First-principles data

Calculations on double perovskite WCoBa₂O₆ with r²SCAN+U yield a highest magnetic moment on any atom of 2.65 μB, a saturation magnetic polarisation Js of 0.00 T and an E(lowest non-FM order) − E(FM) of -7 meV per magnetic atom. When it is measured, the ordered moment is 2 μB (cubic double perovskite, rock-salt ordered, powder, for Co, 2 K, neutron diffraction) and the saturation moment per atom is 0.21 μB (in a saturating field, 1.6 K, pulsed-field magnetization).
With PBEsol+DMFT at 600 K with a fixed double counting, paramagnetic, we obtain for CoMn₆B₆ (Cmmm) (double counting: fixed, kelvin: 600) a gap in the paramagnetic DMFT spectral function of 0.0 eV, a max. long-lived local moment mz (DMFT, PM phase) of 1.7 μB and a largest instantaneous local magnetic moment along one axis from DMFT of 2.53 μB.
Calculations on Ga2GeSe (P-4m2) with r²SCAN yield a mass density of 5.08 g/cm^3 and a cohesive energy of the solid of 3.36 eV/atom.
With GGA-PBE, we obtain for Al₅Pt₈Pd₂Sc₅ (I4/m) a magnetic moment of 0.00 μB/atom.
Calculations on VCrO₅ (P4/nmm) with r²SCAN+U yield a magnetic moment of 0.00 μB/atom.
Calculations on V₂Ta₃B₃ (P6₃/mcm) with GGA-PBE yield a volume of 12.1 A^3/atom.
With r²SCAN+U, we obtain for MoTl₂KF₆ (Fm3̄m) a highest magnetic moment on any atom of 1.73 μB, a saturation magnetic polarisation Js of 0.19 T and an E(lowest non-FM order) − E(FM) of 0.0 meV per magnetic atom.
With r²SCAN, we obtain for Ta₂Si (I4/mcm) a shear modulus of 123.9 GPa and a Young modulus of 315 GPa.
With r²SCAN, we obtain for FeTa₃C₃ (P4/nmm) a highest magnetic moment on any atom of 2.58 μB, a saturation magnetic polarisation Js of 0.00 T, a magnitude of the spin polarization at the Fermi level of 0.0 % and an E(lowest non-FM order) − E(FM) of -6 meV per magnetic atom.
Calculations on TlTaS3 (Pnma) with r²SCAN+rVV10 yield an E_form of -0.91 eV/atom.
Calculations on KVMoCl6 (P3) with HSE yield a calculated direct band gap of 2.63 eV.
With r²SCAN, we obtain for CdClF (Imma) a volume of 21.4 A^3/atom.